{"formula": "Li₄CuBr₅", "sg": "No. 160", "xc": "vdW-DF-cx", "remark": "without LO-TO splitting", "highest-frequency Γ mode without LO–TO splitting [cm⁻¹]": 380}
{"formula": "Ca₄AsSbO", "sg": "No. 107", "xc": "LDA", "remark": "without LO-TO splitting", "highest-frequency Γ mode without LO–TO splitting [cm⁻¹]": 402}
{"formula": "Li₂TlPO₄", "sg": "No. 121", "xc": "PET-MAD-S 1.6 (machine-learned potential)", "remark": "without LO-TO splitting", "highest-frequency Γ mode without LO–TO splitting [cm⁻¹]": 965}
{"formula": "BaPtGe3", "sg": "I4mm", "xc": "r2SCAN", "remark": "without LO-TO splitting", "highest-frequency Γ mode without LO–TO splitting [cm⁻¹]": 204}
{"formula": "VW", "sg": "No. 67", "xc": "PET-OMAD-S (machine-learned potential)", "remark": "without LO-TO splitting", "highest-frequency Γ mode without LO–TO splitting [cm⁻¹]": 269}
{"formula": "ordered KSe₀.₅S₀.₅", "sg": "No. 186", "case": "+4.5% biaxial strain parallel to (0001)", "xc": "r2SCAN", "remark": "without LO-TO splitting", "highest-frequency Γ mode without LO–TO splitting [cm⁻¹]": 360}
{"formula": "Mo2Nb3N5", "sg": "P-6m2", "xc": "PBEsol", "remark": "without LO-TO splitting", "highest-frequency Γ mode without LO–TO splitting [cm⁻¹]": 609}
{"formula": "A15 Mo3Sn", "sg": "Pm-3n", "case": "-3% biaxial strain in the (001) plane", "xc": "PBEsol", "remark": "without LO-TO splitting", "highest-frequency Γ mode without LO–TO splitting [cm⁻¹]": 278}
{"formula": "trigonal BaSi2", "sg": "P-3m1", "case": "+0.75% biaxial strain in the (10-10) plane", "xc": "r2SCAN", "remark": "without LO-TO splitting", "highest-frequency Γ mode without LO–TO splitting [cm⁻¹]": 401, "experimental value": "BaSi2 (orthorhombic, Pnma): highest zone-centre phonon = 486 cm⁻¹ (film, Raman microscopy)"}
{"formula": "Sc₂SSeH₂", "sg": "No. 164", "xc": "PBEsol", "remark": "without LO-TO splitting", "highest-frequency Γ mode without LO–TO splitting [cm⁻¹]": 1172}
{"formula": "TiNb₂C₂", "sg": "No. 71", "xc": "HSE06", "remark": "without LO-TO splitting", "highest-frequency Γ mode without LO–TO splitting [cm⁻¹]": 660}
{"formula": "chalcopyrite AgAlS2", "sg": "I-42d", "case": "+1.2% biaxial strain in the (110) plane", "xc": "r2SCAN", "remark": "without LO-TO splitting", "highest-frequency Γ mode without LO–TO splitting [cm⁻¹]": 436}
{"formula": "TiRhCuSi₂", "sg": "No. 119", "xc": "PET-OMat-S (machine-learned potential)", "remark": "without LO-TO splitting", "highest-frequency Γ mode without LO–TO splitting [cm⁻¹]": 540}
{"formula": "φ-AgIn₂", "sg": "No. 140", "case": "-4.5% biaxial strain parallel to (110)", "xc": "PET-OMAD-S (machine-learned potential)", "remark": "without LO-TO splitting", "highest-frequency Γ mode without LO–TO splitting [cm⁻¹]": 228}
{"formula": "Ti3Si", "sg": "I4/mmm", "case": "on the lattice of Ti3Ge", "xc": "BEEF-vdW", "remark": "without LO-TO splitting", "highest-frequency Γ mode without LO–TO splitting [cm⁻¹]": 308}
{"formula": "B₂NP", "sg": "No. 122", "xc": "PET-MAD-S 1.6 (machine-learned potential)", "remark": "without LO-TO splitting", "highest-frequency Γ mode without LO–TO splitting [cm⁻¹]": 937}
{"formula": "Pb5SnSe3Te3", "sg": "P3m1", "xc": "HSE06", "remark": "without LO-TO splitting", "highest-frequency Γ mode without LO–TO splitting [cm⁻¹]": 144}
{"formula": "ordered Mg₀.₇₅Hg₀.₂₅Se", "sg": "No. 215", "xc": "PET-MAD-S 1.6 (machine-learned potential)", "remark": "without LO-TO splitting", "highest-frequency Γ mode without LO–TO splitting [cm⁻¹]": 296}
{"formula": "Ba₂MnH₇", "sg": "No. 8", "case": "same cell size and shape as Ba₂ReH₇", "xc": "HSE06", "remark": "without LO-TO splitting", "highest-frequency Γ mode without LO–TO splitting [cm⁻¹]": 1794}
{"formula": "ZrMoS₄", "sg": "No. 6", "case": "-1.5% biaxial strain parallel to (001)", "xc": "HSE06+D3(BJ)", "remark": "without LO-TO splitting", "highest-frequency Γ mode without LO–TO splitting [cm⁻¹]": 428}
{"formula": "Mg₂AuN", "sg": "No. 160", "xc": "PET-MAD-S 1.6 (machine-learned potential)", "remark": "without LO-TO splitting", "highest-frequency Γ mode without LO–TO splitting [cm⁻¹]": 515}
{"formula": "CdSnSe₂", "sg": "No. 123", "case": "same cell size and shape as PbSnSe₂", "xc": "PBEsol", "remark": "without LO-TO splitting", "highest-frequency Γ mode without LO–TO splitting [cm⁻¹]": 92}
{"formula": "MgZn5Te6", "sg": "P3m1", "case": "-0.8% biaxial strain in the (10-10) plane", "xc": "r2SCAN", "remark": "without LO-TO splitting", "highest-frequency Γ mode without LO–TO splitting [cm⁻¹]": 293}
{"formula": "Hf₂SiN₄", "sg": "No. 164", "xc": "SevenNet-0 (machine-learned potential)", "remark": "without LO-TO splitting", "highest-frequency Γ mode without LO–TO splitting [cm⁻¹]": 1083}
{"formula": "InGaS₃", "sg": "No. 36", "case": "-0.75% biaxial strain parallel to (010)", "xc": "r2SCAN+D3(BJ)", "remark": "without LO-TO splitting", "highest-frequency Γ mode without LO–TO splitting [cm⁻¹]": 400}
{"formula": "Ru2Al3", "sg": "I4/mmm", "case": "+2% uniaxial strain along [100]", "xc": "PET-OMat-S (machine-learned potential)", "remark": "without LO-TO splitting", "highest-frequency Γ mode without LO–TO splitting [cm⁻¹]": 389}
{"formula": "BaSrSn₂S₄", "sg": "No. 10", "case": "same cell size and shape as BaSrSn₂Se₄", "xc": "PBEsol", "remark": "without LO-TO splitting", "highest-frequency Γ mode without LO–TO splitting [cm⁻¹]": 214}
{"formula": "Ti₃Mg₂", "sg": "No. 166", "case": "-2.4% biaxial strain parallel to (0001)", "xc": "PBEsol", "remark": "without LO-TO splitting", "highest-frequency Γ mode without LO–TO splitting [cm⁻¹]": 319}
{"formula": "MgRuPdIn", "sg": "F-43m", "case": "-1.6% biaxial strain in the (111) plane", "xc": "PBEsol", "remark": "without LO-TO splitting", "highest-frequency Γ mode without LO–TO splitting [cm⁻¹]": 298}
{"formula": "HfPdZn₂", "sg": "No. 123", "xc": "r2SCAN", "remark": "without LO-TO splitting", "highest-frequency Γ mode without LO–TO splitting [cm⁻¹]": 195}
{"formula": "Sc₂InAlN₄", "sg": "No. 166", "case": "+0.75% biaxial strain parallel to (0001)", "xc": "PBEsol", "remark": "without LO-TO splitting", "highest-frequency Γ mode without LO–TO splitting [cm⁻¹]": 662}
{"formula": "ScCu₂In₃", "sg": "No. 191", "xc": "HSE06", "remark": "without LO-TO splitting", "highest-frequency Γ mode without LO–TO splitting [cm⁻¹]": 247}